| Crystal | Space group | Case | Method | Theoretical largest gap near E$_F$ [eV] | Theoretical occupied-unoccupied gap [eV] | experiment |
|---|---|---|---|---|---|---|
| PbCd$_5$S$_6$ | Pm, monoclinic | neutral vacancy on the Cd sublattice (site 3 of 5), periodic cell with 24 atoms | DFT-r2SCAN | 1.190 | 0.000 | - |
| LiO | C2/m, monoclinic | substitutional Na impurity at the Li site, 1 of 24 replaced | DFT (LDA) | 2.616 | 2.616 | undoped LiO (P63/mmc): optical gap 3.0 eV (powder, 295 K, UV/Vis diffuse reflectance) |